DFT results

r2SCAN+D3(BJ) gives Nb<sub>3</sub>AlC<sub>2</sub> (niobium aluminum carbide) (P6<sub>3</sub>/mmc) (-2% biaxial strain in the (0001) plane) an electronic density of states near the Fermi level (within about 0.4 eV) of 0.214 states/eV per atom.
DFT (PBEsol) gives intermetallic CaMgCo<sub>2</sub>Al<sub>8</sub> (Cmmm) an electronic density of states near the Fermi level (within about 0.4 eV) of 0.295 states/eV per atom.
DFT (r2SCAN) predicts that ZrFe<sub>6</sub>Ge<sub>6</sub> (zirconium iron germanide) (P6/mmm) (+2.4% biaxial strain in the (11-20) plane) has an electronic density of states near the Fermi level (within about 0.4 eV) of 0.477 states/eV per atom, an electron spin polarization in an energy window around E<sub>F</sub> of -19.42 %, a maximum atom-resolved spin moment of 2.615 Bohr magnetons, an elastic strain energy of 14.00 meV per atom and a mean in-plane stress σ<sub>∥</sub> (positive = tensile) of 6.614 GPa. In the lab, unstrained ZrFe6Ge6 (P6/mmm) shows an ordered moment of 1.96 μB (for Fe, 2 K, powder neutron diffraction).
DFT (r2SCAN) predicts that InNbTe<sub>4</sub> (indium niobium telluride) (Imma) (on the lattice of BiNbTe4) has an electronic density of states near the Fermi level (within about 0.4 eV) of 0.498 states/eV per atom.
r2SCAN+D3(BJ) gives Mo<sub>3</sub>TaS<sub>7</sub>Te (Cm) (-1.5% biaxial strain in the (100) plane) (remark: doubtful) an electronic density of states near the Fermi level (within about 0.4 eV) of 0.253 states/eV per atom.
DFT (PBE) predicts that CoZn5O6 (P3m1) (remark: doubtful) has an electronic density of states near the Fermi level (within about 0.4 eV) of 0.156 states/eV per atom and an electron spin polarization in an energy window around E<sub>F</sub> of -87.96 %.
rVV10 gives Mn2CoNi (Pmmm) (at 8 GPa) an electronic density of states near the Fermi level (within about 0.4 eV) of 1.283 states/eV per atom, an electron spin polarization in an energy window around E<sub>F</sub> of 0.34 % and a maximum atom-resolved spin moment of 2.088 Bohr magnetons.
r2SCAN+rVV10 predicts that TaWMo<sub>2</sub>Si<sub>8</sub> (tantalum tungsten molybdenum silicide) (Cmm2) (at 6 GPa) has an electronic density of states near the Fermi level (within about 0.4 eV) of 0.218 states/eV per atom.
DFT (PBE) gives Pt<sub>9</sub>Al<sub>2</sub>Ge (platinum aluminum germanide) (P-3m1) (on the lattice of Ni9Al2Ge) an electronic density of states near the Fermi level (within about 0.4 eV) of 0.289 states/eV per atom.
rSCAN gives Co3C (Pnma) an electronic density of states near the Fermi level (within about 0.4 eV) of 0.875 states/eV per atom, an electron spin polarization in an energy window around E<sub>F</sub> of -61.07 % and a maximum atom-resolved spin moment of 1.355 Bohr magnetons.
revTPSS predicts that intermetallic MnFe<sub>2</sub>Ni<sub>9</sub> (Cmmm) (+1.6% biaxial strain in the (001) plane) has an electronic density of states near the Fermi level (within about 0.4 eV) of 0.698 states/eV per atom, an electron spin polarization in an energy window around E<sub>F</sub> of -43.43 % and a maximum atom-resolved spin moment of 3.406 Bohr magnetons.
DFT (PBE) predicts that CuCo<sub>7</sub>O<sub>8</sub> (copper cobalt oxide) (R-3m) (on the lattice of LiCo7O8) (remark: doubtful) has an electronic density of states near the Fermi level (within about 0.4 eV) of 1.053 states/eV per atom and an electron spin polarization in an energy window around E<sub>F</sub> of -3.40 %.
DFT (PBE) predicts that CaLa<sub>2</sub>Cu<sub>2</sub>O<sub>6</sub> (calcium lanthanum copper oxide) (I4/mmm) has an electronic density of states near the Fermi level (within about 0.4 eV) of 0.169 states/eV per atom.
DFT-LDA gives Pd6Ge2Si (P-6) an electronic density of states near the Fermi level (within about 0.4 eV) of 0.238 states/eV per atom.
DFT (PBE) predicts that V<sub>2</sub>Ti<sub>5</sub>C<sub>2</sub>N<sub>5</sub> (R3m) (+3% biaxial strain in the (0001) plane) has an electronic density of states near the Fermi level (within about 0.4 eV) of 0.485 states/eV per atom, an elastic strain energy of 27.65 meV per atom and a mean in-plane stress σ<sub>∥</sub> (positive = tensile) of 15.23 GPa.
DFT (PBEsol) predicts that Mo3P (I-42m) (-1.2% biaxial strain in the (001) plane) has an electronic density of states near the Fermi level (within about 0.4 eV) of 0.672 states/eV per atom, an elastic strain energy of 6.292 meV per atom and a mean in-plane stress σ<sub>∥</sub> (positive = tensile) of -5.799 GPa.
rVV10 predicts that SnWS<sub>3</sub>Te (P2<sub>1</sub>/m) has an electronic density of states near the Fermi level (within about 0.4 eV) of 0.397 states/eV per atom, a G<sub>VRH</sub> of 9.05 GPa, a Hill-averaged Young's modulus of 24.87 GPa and a Poisson's ratio (Voigt–Reuss–Hill average) of 0.373.
DFT (PBEsol) predicts that ordered Cs<sub>0.5</sub>Na<sub>0.5</sub>Cd<sub>4</sub>Bi<sub>3</sub> (Pmmm) has an electronic density of states near the Fermi level (within about 0.4 eV) of 0.290 states/eV per atom.
DFT (PBE) gives Ga<sub>3</sub>Fe<sub>3</sub>N<sub>4</sub>Cl<sub>4</sub> (Imm2) (+2.4% biaxial strain in the (001) plane) an electronic density of states near the Fermi level (within about 0.4 eV) of 0.423 states/eV per atom, an electron spin polarization in an energy window around E<sub>F</sub> of -16.42 % and a maximum atom-resolved spin moment of 3.312 Bohr magnetons.
BLYP predicts that ZnCuIn<sub>4</sub>O<sub>8</sub> (zinc copper indium oxide) (F-43m) has an electronic density of states near the Fermi level (within about 0.4 eV) of 0.269 states/eV per atom, an electron spin polarization in an energy window around E<sub>F</sub> of -68.06 % and a maximum atom-resolved spin moment of 0.552 Bohr magnetons.
DFT (PBE) gives intermetallic TiMo<sub>2</sub>Ni<sub>9</sub> (R3m) an electronic density of states near the Fermi level (within about 0.4 eV) of 0.876 states/eV per atom.
DFT (PBE) predicts that ordered TiGe<sub>0.5</sub>Si<sub>1.5</sub> (C222) (+2.4% uniaxial strain along [001]) has an electronic density of states near the Fermi level (within about 0.4 eV) of 0.379 states/eV per atom, an elastic strain energy of 6.371 meV per atom and a uniaxial normal stress (compression negative) of 6.063 GPa.
rev-vdW-DF2 gives SnWO<sub>5</sub> (tin tungsten oxide) (Pmma) (-2.4% biaxial strain in the (001) plane, other dimensions held) an electronic density of states near the Fermi level (within about 0.4 eV) of 0.158 states/eV per atom and a mean in-plane stress σ<sub>∥</sub> (positive = tensile) of -8.518 GPa.
DFT (PBEsol) gives Hf<sub>4</sub>CN<sub>2</sub> (F222) an electronic density of states near the Fermi level (within about 0.4 eV) of 0.484 states/eV per atom.